DFT results

- SrTl in Pm-3m: PBE density of states within about 0.2 eV of the Fermi level 0.595 states/eV per atom, mean Fermi velocity 7.734 10⁵ m/s, shear modulus (Hill average) 15.45 GPa, Young's modulus (Hill average) 38.49 GPa, elastic constant C11 37.58 GPa, elastic constant C12 18.98 GPa
- In4AlGaAs2Sb4 in Cm, +1% biaxial strain in the (010) plane: vdW-DF-cx calculated band gap 0.00 eV
- Sc3AlSi in Pm-3m: PET-OMat-S (machine-learned potential) formation energy -0.13 eV/atom
- WS2, sheet, +0.75% biaxial strain in its plane: r2SCAN electron affinity 4.17 eV
- SnMgS2 in P4mm: rev-vdW-DF2 electron effective mass 0.35 m_e
- Ta2NiTe5, free-standing 2D crystal: PBEsol work function 4.63 eV
- Zn3HgS2Se2 in Cm: r2SCAN hole mass (harmonic mean over directions) 0.374 m_e
- TaW3O8 in Pmmm: PBE volume 11.4 Å³/atom
- cubic ZrC: r2SCAN volume 13.1 Å³/atom [measured: volume 12.98 Å³/atom (298 K, diffraction)]
- Ba2TiTaO6 in Fm-3m: PBEsol density of states within about 0.2 eV of the Fermi level 0.221 states/eV per atom
- BiAlO3 in R3m, (0001) biaxial strain, ε = +1.5%: PBEsol hole mass (harmonic mean over directions) 1.380 m_e, energy relative to the unstrained cell 5.246 meV/atom, mean in-plane stress, positive in tension 5.312 GPa
- Au2ZnSiS4 in I-42m: BLYP (remark: doubtful: it includes the strain energy of another functional's geometry) formation energy -0.30 eV/atom
- Zr3CN2 in P-3m1: SevenNet-0 (machine-learned potential) bulk modulus 237 GPa
- face-centered cubic Mo: PET-OMat-S (machine-learned potential) (remark: doubtful: the cell is unstable against strain in DFT) elastic constant C11 136.1 GPa, elastic constant C12 280.6 GPa, elastic constant C44 -14.19 GPa
- In2SeS, free-standing 2D crystal, +2% in-plane uniaxial strain perpendicular to the shortest lattice vector: PBEsol+D3 (remark: doubtful) hole mass (harmonic mean over directions) 2.847 m_e
- Ni3Cu3Sn2 in R3m, at a pressure of 10 GPa: r2SCAN density of states within about 0.2 eV of the Fermi level 0.407 states/eV per atom
- Cd3S2Se in P-3m1: PBE (remark: without LO-TO splitting) highest zone-center phonon 246 cm-1
- rhombohedral RbGeI3 in R3m: LDA volume 38.6 Å³/atom [measured: RbGeI3 (Pm-3m): volume 43.07 Å³/atom (diffraction)]
- Sr3CdF8 in Pm-3m: LDA calculated band gap 4.46 eV
- PbSi5 in P3m1: MACE-MPA-0 (machine-learned potential) elastic constant C44 25.38 GPa
- SnSi3O8 in P3m1: RPBE (remark: doubtful: it includes the strain energy of another functional's geometry) formation energy -2.06 eV/atom
- Sn3Si5Ge8 in Cm, Cm ordering, 50% unlike pairs: revPBE (remark: doubtful: it includes the strain energy of another functional's geometry) formation energy 0.08 eV/atom
- LaY3O6 in R3, under biaxial strain of +2.4% in the (0001) plane, other dimensions fixed: PBEsol (remark: doubtful) hole mass (harmonic mean over directions) 1.964 m_e
- GaAl2AsSb2 in Imm2, at a pressure of 1.5 GPa: PBEsol longest distance from As to its first shell of neighbours 2.493 Å, change in volume -2.422 %